Computed values

Ca2BeN2 (I4/mmm, no. 139) | AFQMC | atomization energy per atom 4.437 eV/atom
Ca2ScN3 (Immm, no. 71) | MACE-MPA-0 (machine-learned potential) | cell volume per atom 14 Å³ per atom
hafnium germanate (Cmmm, no. 65), +3% biaxial strain in (001), no Poisson relaxation | DFT (PBEsol) | strain energy per atom 26.34 meV atom⁻¹ | mean in-plane stress (negative in compression) 12.19 GPa
Ca4Au (Pm-3m, no. 221) | DFT (PBEsol) | λ 0.186 | electronic mean free path at T = 300 K 15.36 nm
MgAuZn2Se4 (I-42m), +2.4% biaxial strain in the (001) plane | HISS | lowest ω_opt(Γ) (< 0 if imaginary) -46.56 1/cm
Hf5BN4 (I4/m), at 3 GPa | BLYP | calculated electronic band gap 0.0 eV
AcKSe2 (R-3m, no. 166), -3% (0001) biaxial strain | DFT (PBEsol) | static εr 12
NaAg3TiSe4 (P-43m, no. 215) | DFT (LDA) | C44 6.50 GPa | Hill-averaged Poisson ratio 0.394 | longitudinal wave velocity of the polycrystalline aggregate 3.237 km s⁻¹ | S-wave velocity of the polycrystalline material 1.353 km s⁻¹ | θD^el 156.5 K
zabuyelite (dilithium carbonate) | CAM-B3LYP | calculated electronic band gap 10.6 eV [observed: optical gap = 7.5 eV (roughly, between 7.1 and 7.6 eV by the onset's assumed shape, at 295 K, by reflection electron energy loss spectroscopy)]
Zn2CdHgS3Se (Pm), +2.4% biaxial strain in the (001) plane | Stillinger-Weber (force field) | cell volume per atom 24 Å³ per atom
Ca2MnO3 (Immm, no. 71) | BEEF-vdW | largest on-site spin moment 4.451 μB
GeO2 (P21/c) | DFT (PBEsol) | cell volume per atom 15 Å³ per atom [observed: GeO2 (P42/mnm): volume = 9.21 Å³/atom (diffraction)]
brookite (titanium(IV) oxide), under +4.5% shear between [100] and [001] | DFT (PBEsol) (remark: without LO-TO splitting) | ω_max(Γ) 846 1/cm [observed: unstrained TiO2 (rutile, P42/mnm): highest zone-centre phonon = 826 cm⁻¹ (B2g, highest Raman-active mode)]
YAg2Zn2 (I4/mmm, no. 139), -2.4% (110) biaxial strain | PET-OMat-S (machine-learned potential) | strain energy per atom 9.401 meV atom⁻¹ | mean in-plane stress (negative in compression) -3.241 GPa
Zr2Co2Au (Immm, no. 71) | DFT (r2SCAN) (remark: doubtful: the cells may be in different spin or electronic states, so their differences needn't come from the stated change; without LO-TO splitting) | ω_max(Γ) 313 1/cm
W2MoB2 (P4/mbm, no. 127) | DFT (PBEsol) | bulk modulus K 341 GPa
MgZn3Te4 (P-43m, no. 215), +3% (110) biaxial strain | DFT (LDA) | strain energy per atom 13.28 meV atom⁻¹ | mean in-plane stress (negative in compression) 2.397 GPa
Ca2InO3Cl (P4/nmm, no. 129) | r2SCAN+D3(BJ) | formation enthalpy -2.6 eV/atom
BaSr2H3O3Br3 (R3, no. 146) | DFT (PBEsol) | formation enthalpy -2.1 eV/atom
MoRu3Ge2 (P4/mmm, no. 123) | hybrid DFT (HSE06) | calculated electronic band gap 0.0 eV
SrBiAsO6 (P312, no. 149), -1.2% (0001) biaxial strain | DSH | calculated electronic band gap 5.2 eV
MoW3O12 (Pm, no. 6), -0.8% (001) biaxial strain | hybrid DFT (HSE06) | lattice parameter a 3.891 angstrom | unit-cell parameter b 7.331 angstrom | c 7.746 angstrom | density 6.309 g/cm3 | average nearest-neighbor distance 1.773 angstrom | min. W–1NN distance 1.740 angstrom
BaPtCdSn2 (Imm2, no. 44) | DFT (LDA) (remark: doubtful: it includes the strain energy of another functional's geometry) | formation enthalpy -0.6 eV/atom
Cs4Ba3SrAs2Sb2 (Fmm2, no. 42) | DFT (r2SCAN) (remark: doubtful) | hole effective mass (harmonic mean over directions) 1.657 m0
FrTl2NbS4 (I-42m), -1.6% uniaxial strain along [110] | DFT (r2SCAN) (remark: without LO-TO splitting) | ω_max(Γ) 419 1/cm
GeSi10C (P3m1, no. 156), -2% (0001) biaxial strain | AM05 | strain energy per atom 9.769 meV atom⁻¹ | mean in-plane stress (negative in compression) -4.316 GPa
BeCd3Te4 (P3m1) | DFT (r2SCAN) | density 5.544 g/cm3 | average nearest-neighbor distance 2.695 angstrom | lattice parameter a 4.460 angstrom | c 14.89 angstrom | mean Be-site bond distance (CN = 4) 2.612 angstrom
chalcopyrite ZnSnAs2 (I-42d) | PET-OMat-S (machine-learned potential) | average κL at 300 K 12.45 W/(m·K) | basal-plane (⊥ c) lattice thermal conductivity at T = 300 K 12.30 W/(m·K) | κL along the c axis at 300 K 12.75 W/(m·K) | average lattice thermal conductivity of the isotopically pure crystal at 300 K 12.73 W/(m·K) [observed: thermal conductivity = 15 W/(m K) (chalcopyrite, 300 K)]
Cu3Ni4Ge2 (P-3m1, no. 164) | hybrid DFT (HSE06) | calculated electronic band gap 0.0 eV
Zr3Sc3Ru2Pd4 (I4/mmm, no. 139), +1.6% (110) biaxial strain | r2SCAN+SOC | density of states N(E) averaged over approximately EF ± 0.4 eV 0.644 states/eV per atom | mean in-plane stress (negative in compression) 3.549 GPa
Ca3AlN3 (P4/mmm) | HSEsol (remark: without LO-TO splitting) | ω_max(Γ) 1016 1/cm
La3Ga2 (I4/mmm, no. 139), -1.5% (001) biaxial strain | DFT (r2SCAN) | cell volume per atom 28 Å³ per atom